Tl2AlSe2Br (Cccm); r2SCAN+rVV10; formation energy per atom: -0.9 eV atom⁻¹
ZrBe2Te4 (No. 166); r2SCAN+rVV10; V/N: 26 A^3/atom
PdCdTe (100) (No. 216); DFT-PBE; γ_surf: 0.5 J m-2
MgLiF3 (No. 161); DFT-r2SCAN; formation energy per atom: -3.6 eV atom⁻¹
Pt2MgSb (No. 225); DFT-r2SCAN; V/N: 17 A^3/atom
LiRb2AsO4 (No. 36); DFT-r2SCAN; V/N: 17 A^3/atom; vs experiment: volume 16.88 Å³/atom (diffraction)
full-Heusler SnNi2Lu; DFT-r2SCAN; formation energy per atom: -0.5 eV atom⁻¹
CoMnFe2N4 (I-42m); DFT-r2SCAN; V/N: 11 A^3/atom
BP (dopant: Be, doping density: 10^19.1/cm³, growth: 1100 °C at anion share 0.45); VASP (PBEsol with hybrid band edges) (remark: in holes, at the solubility limit); doping limit in cm⁻³ (log10): 18.71
coordination polymer GaSc[Rh(CN)6]2; r2SCAN-D4; density: 1.86 g/cm³; largest pore cavity diameter d_LCD: 3.83 Å
RhCsGe (No. 129); DFT-PBE; calculated band gap Eg: 0.0 eV
PbSi2O5 (No. 31); r2SCAN+rVV10; V/N: 14 A^3/atom